Computed values

## CaPd2Sn (Pmmn, No. 59), (010) slab, d_slab = 10.2 Å
HSE06 hybrid DFT results
work function Φ: 3.90 eV

## PuAl4 (Imma, No. 74), (100) slab, d_slab = 8.8 Å
PET-OMat-S (machine-learned potential) results
remark: not the ground state
surface energy γ: 1.15 J/m^2

## Pd2In3 (P-3m1, No. 164), Li_{In} (6-fold site), 1/18 substitution
r2SCAN meta-GGA results
remark: doubtful: the k-mesh, or the interpolation on it, may be too coarse
lattice parameter a: 4.561 Å
lattice constant c: 5.500 Å
mean dopant–neighbour distance over the 6 closest atoms: 2.769 Å

## TaSi3C4 (Amm2, No. 38)
MS-B86bl results
DOS within ~0.4 eV of EF: 0.259 states/eV per atom

## Cs2Zn2STe2 (C2/m, No. 12)
DFT (PBEsol) results
frequency of the lowest Γ-point optical mode (negative values denote imaginary frequencies): 29.58 1/cm

## Mg2Sc2Pd (I4/mmm), (110) surface, 6.9 Å film
SevenNet-l3i5 (machine-learned potential) results
surface energy γ: 0.72 J/m^2

## Y6CoSn2 (P31m, No. 157), neutral V_{Sn}, 27 atoms per supercell
DFT (PBEsol) results
DOS within ~0.4 eV of EF: 1.288 states/eV per atom

## Hf2MoPtSi2 (Pmc2_1, No. 26), Ge_{Si} (site 1 of 2), 1/8 substitution
r2SCAN meta-GGA results
lattice parameter a: 3.994 Å
b lattice parameter: 7.660 Å
lattice constant c: 6.463 Å
mean dopant–neighbour distance over the 9 closest atoms: 2.728 Å
ΔV_atom/V_atom: 0.809 %

## In3BiSe (P2_1/m, No. 11), (001) slab, d_slab = 9.6 Å
r2SCAN meta-GGA results
remark: doubtful
work function Φ: 4.17 eV

## W7Ni6 (R-3m)
DFT (PBEsol) results
remark: without LO-TO splitting
highest phonon wavenumber at q = 0 (without LO–TO splitting): 391 1/cm

## SrRuAlO6 (P312, No. 149), (11-20) slab, d_slab = 5.0 Å
HSE06 hybrid DFT results
ionization potential: 6.99 eV

## Ba2AlTaO6 (Fm-3m, No. 225), Ir_{Ta}, 1/4 substitution
TASK results
total spin magnetic moment of the cell: 1.999 μ_B
largest single-site spin moment (m_max): 1.077 μ_B

## ZrPt2Si2 (P4/nmm, No. 129), (100) slab, d_slab = 7.8 Å
optPBE-vdW results
work function Φ: 4.64 eV

## Sc2PTe2 (R-3m), sheet, 2 layers
HSE06+D3(BJ) results
DOS within ~0.2 eV of EF: 0.372 states/eV per atom

## Mg3Sc4Ru (P4/mmm, No. 123)
DFT-LDA results
DOS within ~0.4 eV of EF: 0.915 states/eV per atom

## B2 PdCu (Pm-3m), W substituting for Cu, 1 in 16
r2SCAN meta-GGA results
DOS within ~0.4 eV of EF: 0.393 states/eV per atom

## RbEuAsS3 (P2_1/c, No. 14), Na_{Rb}, 1/4 substitution
HSE06 hybrid DFT results
computed widest DOS gap near the Fermi level EF: 2.328 eV
computed HOMO-LUMO gap: 2.328 eV
total spin magnetic moment of the cell: 28 μ_B
largest single-site spin moment (m_max): 6.944 μ_B
measured: undoped RbEuAsS3 (P21/c): band gap 2.0 eV

## TiPd (P2_1/m, No. 11)
r2SCAN meta-GGA results
lattice parameter a: 2.782 Å
b lattice parameter: 4.549 Å
lattice constant c: 4.895 Å
density: 8.288 g/cc
⟨dNN⟩: 2.689 Å
conventional unit cell angle β: 93.75 degrees

## Al5N4As (Cm, No. 8), neutral V_{Al} (next to 4 N), 30 atoms per supercell
r2SCAN meta-GGA results
mean outward relaxation of the nearest neighbours around the defect: 0.322 Å
maximum change in position of a host atom: 0.481 Å

## Co7ReFe8 (I4/mmm), close pair
r2SCAN+rVV10 results
remark: doubtful: it includes the strain energy of another functional's geometry
pair association energy (negative favors association): -0.322 eV

## BaFe2Si2 (I4/mmm, No. 139), (101) slab, d_slab = 11.4 Å
DFT (PBEsol) results
DOS within ~0.2 eV of EF: 0.749 states/eV per atom
spin polarisation of the electronic states near the Fermi level: -31.32 %
largest single-site spin moment (m_max): 1.348 μ_B

## ZrNi2Ge3 (I4/mmm, No. 139), (101) slab, d_slab = 7.7 Å
rev-vdW-DF2 results
remark: doubtful: it includes the strain energy of another functional's geometry
surface energy γ: 1.68 J/m^2

## ScAgAs2, (101) film, about 11 Å thick (on the ordered crystal's own axes), with Cd for the outermost Ag
TASK results
remark: doubtful
DOS within ~0.2 eV of EF: 0.230 states/eV per atom

## Au3In4Sn2 (I-4m2), neutral Au vacancy (next to 4 In and 4 Sn), 45-atom cell
HISS results
DOS within ~0.4 eV of EF: 0.310 states/eV per atom